Calculated properties

Compound; Space group; System; Theory; Remark; Result; measured
trigonal CsKPF6; P3m1; -; HSE06; -; electronic density of states near the Fermi level (within about 0.2 eV) 0.336 states/eV per atom; -
hexagonal tungsten disilicide; -; -1% axial strain in the [1-100] direction; MACE-MPA-0 (machine-learned potential); -; atomic volume 13.3 Å³ per atom; unstrained WSi2 (I4/mmm): volume = 13.48 Å³/atom (diffraction)
tetragonal ZrTiSi; I4/mmm; -; PBEsol; -; "direction-averaged resistivity scaling figure of merit (ρ0λ) 11.15 10⁻¹⁶ Ω m²; in-plane ρ0 × λ (⊥ c) 11.21 10⁻¹⁶ Ω m²; ρ0 × λ (∥ c) 11.03 10⁻¹⁶ Ω m²; ΔE (vs. P-62m phase) 25.40 meV/atom; isotropic Poisson ratio (VRH) 0.288"; -
TiZn2; P-62m; -; HSE06; without LO-TO splitting; ω_max(Γ) 265 cm-1; -
orthorhombic SiSe2; Ibam; -; HSE12s; -; calculated smallest valence-to-conduction band gap at the same k-point 2.898 eV; -
monoclinic Cs2TiF4Cl2; C2/m; (001)-plane biaxial strain: -1.6%; DSH; -; calculated smallest valence-to-conduction band gap at the same k-point 8.056 eV; -
tetragonal SrPbSe2; P4/mmm; -; HSE06; -; calculated energy band gap 1.32 eV; -
rhombohedral La4Ti3O12; R-3; under biaxial strain of +2.25% in the (0001) plane, other dimensions fixed; r2SCAN; -; calculated energy band gap 3.29 eV; unstrained La4Ti3O12 (R-3): band gap = 3.95 eV (powder, diffuse reflectance onset)
CsPbBr3; I4/mcm; +0.8% biaxial strain in the (110) plane; LDA; -; atomic volume 37.3 Å³ per atom; unstrained CsPbBr3 (Pnma): volume = 39.66 Å³/atom (293 K, diffraction)
Hf2Ta3VC4; C2; -; r2SCAN; -; formation energy from the elements -0.79 eV/atom; -
tetragonal Ti2TaWN4; I4/mmm; -; WC; -; electronic density of states near the Fermi level (within about 0.2 eV) 0.468 states/eV per atom; -
rhombohedral MgAgCl3; R-3; -; PET-OMAD-S+D3(BJ) (machine-learned potential); -; "G_Hill 10.65 GPa; modulus of elasticity (Hill average) 29.77 GPa; elastic tensor component C11 76.40 GPa; elastic tensor component C12 43.55 GPa; elastic tensor component C13 37.62 GPa; elastic tensor component C33 56.74 GPa"; -